1. orthorhombic SrSi6N8 in No. 44, sheared by +4.5% between the [001] and [100] axes: PBEsol calculated band gap 3.04 eV [expt.: unstrained SrSi6N8 (Imm2): band gap = 3.6 eV (powder, diffuse reflectance edge)]
2. tetragonal Ba2LaCu2NbO8 in No. 123: MACE-MPA-0 (machine-learned potential) G_Hill 59.28 GPa, Young's modulus E in the Hill approximation 152.3 GPa, second-order elastic constant C11 269.6 GPa, second-order elastic constant C12 96.91 GPa, second-order elastic constant C13 65.58 GPa, second-order elastic constant C33 136.3 GPa
3. α-Li3Sb, pressure: 3 GPa: MACE-MPA-0 (machine-learned potential) cell volume per atom 18.1 Å³/atom [expt.: Li3Sb (P63/mmc) at ambient pressure: volume = 19.88 Å³/atom (diffraction)]
4. HfTi2N3 in P-3m1, -1.5% uniaxial strain along [0001]: r2SCAN N(E) within ~0.2 eV of EF 0.333 states/eV per atom
5. hexagonal Ta3AlC2 in No. 194: PBEsol N(E) within ~0.4 eV of EF 0.196 states/eV per atom
6. hexagonal BiVTe4 in No. 187: PET-OMat-S (machine-learned potential) (remark: doubtful: it includes the strain energy of another functional's geometry) formation enthalpy -0.04 eV/atom
7. Cu2Al3 in P-3m1, +1.6% biaxial strain in the (0001) plane: r2SCAN cell volume per atom 14.9 Å³/atom
8. SrCaTi2O6 in Cmmm, +2% biaxial strain in the (001) plane, other dimensions held: RPBE+U calculated band gap 2.21 eV
9. trigonal SnPtS4 in No. 164: PBE+D3(BJ) average electron effective mass 0.41 m_e
10. Nb4CN3 in Pmmm: PBE N(E) within ~0.2 eV of EF 0.478 states/eV per atom
11. Hf2Mo3N5 in I4/mmm: MACE-MPA-0 (machine-learned potential) G_Hill 94.09 GPa, Young's modulus E in the Hill approximation 255.0 GPa, second-order elastic constant C11 443.5 GPa, second-order elastic constant C12 295.5 GPa, second-order elastic constant C13 173.9 GPa, second-order elastic constant C33 471.3 GPa
12. Ge5SiN8 in R-3m, -1% biaxial strain in the (10-10) plane: PBEsol lattice parameter c 13.96 angstrom, mass density 6.276 g/cm^3, average distance from each atom to its closest neighbor 1.895 angstrom, shortest Ge nearest-neighbour distance 1.855 angstrom, longest Ge–neighbour distance in the first coordination sphere 1.990 angstrom, strain component in the direction normal to (10-10) 0.471 %
13. trigonal Sc2Al3BN6 in No. 156: r2SCAN hole effective mass (harmonic mean over directions) 1.437 m_e
14. C15 ZrMn2: PBE N(E) within ~0.2 eV of EF 1.055 states/eV per atom, near-EF spin polarization 37.04 %, highest spin magnetic moment among all atomic sites 0.839 Bohr magnetons
15. trigonal InGaAlAs3 in No. 156: GW (G0W0@PBE) calculated band gap 0.63 eV
16. PbHgSe2, nanosheet, strained -0.75% along both in-plane axes: r2SCAN hole effective mass (harmonic mean over directions) 0.126 m_e, E_strain 1.007 meV atom⁻¹, average in-plane stress σ2D (+ tensile, − compressive) -0.502 N/m
17. Na3CuO2 in Ibam: PET-OMat-S (machine-learned potential) cell volume per atom 14.1 Å³/atom
18. SrZn2PAs in P4mm: HSE03 calculated band gap 0.79 eV
19. monoclinic W4SSe7 in No. 6, ε_biax = -0.5% in the (001) plane: PET-OMAD-S+D3(BJ) (machine-learned potential) E_strain 0.810 meV atom⁻¹, mean in-plane normal stress in the tension-positive convention -1.381 GPa
20. monoclinic Mn5Fe5B4Si2 in No. 8, ε_biax = -2% in the (001) plane: PBEsol unit cell dimension a 7.606 angstrom, b lattice parameter 9.919 angstrom, lattice parameter c 5.473 angstrom, mass density 7.310 g/cm^3, average distance from each atom to its closest neighbor 2.077 angstrom, shortest Fe nearest-neighbour distance 2.084 angstrom
21. HfTiO4 in I41md: PBE cell volume per atom 11.7 Å³/atom
22. monoclinic Mo4SSeTe6 in No. 6, +1% strain applied along the [010] axis: PBE+D3(BJ) (remark: doubtful) average electron effective mass 0.60 m_e
23. hexagonal Ni4GeSn in No. 187, pressure: 5 GPa: r2SCAN+rVV10 N(E) within ~0.2 eV of EF 0.573 states/eV per atom
24. tetragonal perovskite SrNbO3 in No. 140: PBE mass density 5.686 g/cm^3, average distance from each atom to its closest neighbor 2.174 angstrom, unit cell dimension a 5.726 angstrom, lattice parameter c 8.141 angstrom, mean distance between the niobium site and the 6 closest atoms 2.035 angstrom